First-principles data

* orthorhombic As (Pmma, no. 51): DFT-r2SCAN crystal density 5.11 g/cm3, decomposition energy ΔE_d (compound minus competing phases) 33 meV/atom, cohesive energy 2.85 eV/atom, N(E_F) 0.09 per eV per atom [measured: As (R-3m): cohesive energy 301.8 kJ/mol (enthalpy of atomisation); As (gray, rhombohedral, R-3m): density 5720 kg/m³ (293 K)]
* tetragonal TlInS2 (I-4m2, no. 119): HSEsol theoretical minimum direct band gap 2.40 eV, crystal density 6.29 g/cm3 [measured: TlInS2 (layered, C2/c): smallest direct gap 2.58 eV (10 K, absorption and reflection spectroscopy)]
* trigonal CsCaGeSe3 (P-31m, no. 162): DFT-PBE mean atomic volume 34.0 Å3/atom
* orthorhombic BrCl (Cmcm, no. 63): r²SCAN+rVV10 crystal density 3.41 g/cm3, cohesive energy 1.53 eV/atom
* tetragonal K2ZrWN4 (I-4, no. 82): DFT-HSE06 theoretical band gap E_g 3.51 eV
* trigonal VF2 (P312, no. 149): r²SCAN+rVV10 E_f -2.90 eV/atom
* trigonal NaCu3S3 (P3m1, no. 156), without spin polarization: DFT-r2SCAN E_f -0.47 eV/atom
* Ni2PdBr6 (P2/m): r²SCAN+rVV10 theoretical band gap E_g 0.64 eV
* monoclinic P4S6 (P21/m, no. 11): r²SCAN+D4 E_f -0.20 eV/atom [measured: P2S3 (phase not stated): formation enthalpy -19.2 kcal/mol (relative to white phosphorus)]
* LuOCl (P4/nmm): DFT-PBE mean atomic volume 19.7 Å3/atom
* orthorhombic ZrCoGaAl4 (Pmm2, no. 25): DFT-r2SCAN mean atomic volume 15.9 Å3/atom
* orthorhombic Re2P (Pnma, no. 62): DFT-PBE shear modulus G 184.7 GPa, Young's modulus of elasticity 460 GPa
* monoclinic EuYO2(OH)2 (P21/m, no. 11): r²SCAN+rVV10 (remark: the magnetic order is undecided) maximum local magnetic moment 5.95 Bohr magnetons, magnetisation μ_0M 0.77 T, E(lowest non-FM order) − E(FM) 0.0 meV per magnetic atom
* half-Heusler LiMgBi (F-43m, no. 216): DFT-HSE06 theoretical minimum direct band gap 1.09 eV, crystal density 5.15 g/cm3 [measured: band gap 0.4 eV (antifluorite type)]
* trigonal Th3Pt3As4 (P3m1, no. 156): r²SCAN+rVV10 crystal density 11.58 g/cm3, decomposition energy ΔE_d (compound minus competing phases) 184 meV/atom, cohesive energy 6.09 eV/atom, N(E_F) 0.60 per eV per atom
* monoclinic Cu2PdBr4 (C2/m, no. 12): r²SCAN+rVV10 E_f -0.34 eV/atom